{"formula": "CuLi₂Ge₂", "sg": "R3̄m", "xc": "r²SCAN", "volume [Å³ per atom]": 14.4}
{"formula": "monoclinic ScOF", "xc": "r2SCAN+rVV10", "volume [Å³ per atom]": 11.3, "lab value": "volume = 11.46 Å³/atom (diffraction)"}
{"formula": "KGe₂₆Te₂₇", "sg": "Fm3̄m", "case": "NSP calculation", "xc": "HSEsol", "volume [Å³ per atom]": 26.1}
{"formula": "Ni₄ScAs₂", "sg": "P4₂/mnm", "xc": "r²SCAN", "volume [Å³ per atom]": 13.2}
{"formula": "Mn₇EuO₁₂", "sg": "Im3̄", "xc": "r²SCAN", "volume [Å³ per atom]": 10.2}
{"formula": "Pt₃Sc₅", "sg": "P6₃/mcm", "xc": "r²SCAN", "volume [Å³ per atom]": 19.4}
{"formula": "Li4Mn3OF11", "sg": "P1", "xc": "r2SCAN+U", "volume [Å³ per atom]": 10.4}
{"formula": "Ra4Ti3O10", "sg": "Fmm2", "xc": "r²SCAN", "volume [Å³ per atom]": 15.1}
{"formula": "Mo₁₇NiN₃₆", "sg": "R3m", "xc": "r2SCANh", "volume [Å³ per atom]": 9.3}
{"formula": "Zn₃N₂", "sg": "Ia3̄", "xc": "r²SCAN", "volume [Å³ per atom]": 11.5}
{"formula": "V₃O₅", "sg": "P1̄", "xc": "r2SCAN+U", "volume [Å³ per atom]": 10.3, "lab value": "V3O5 (C2/c): volume = 10.17 Å³/atom (diffraction)"}
{"formula": "Mg2HfIn3", "sg": "Cmmm", "xc": "r2SCAN+rVV10", "volume [Å³ per atom]": 21.2}
{"formula": "Ga4SbAs3", "sg": "P-43m", "xc": "r2SCAN+rVV10", "volume [Å³ per atom]": 24.0}
{"formula": "ZnCa₄O₅", "sg": "I4", "xc": "r2SCAN+rVV10", "volume [Å³ per atom]": 12.9}
{"formula": "HgSbAs", "sg": "R3m", "xc": "r2SCAN+rVV10", "volume [Å³ per atom]": 28.8}
{"formula": "In₂SbAs", "sg": "P4̄m2", "xc": "r2SCAN+rVV10", "volume [Å³ per atom]": 31.3}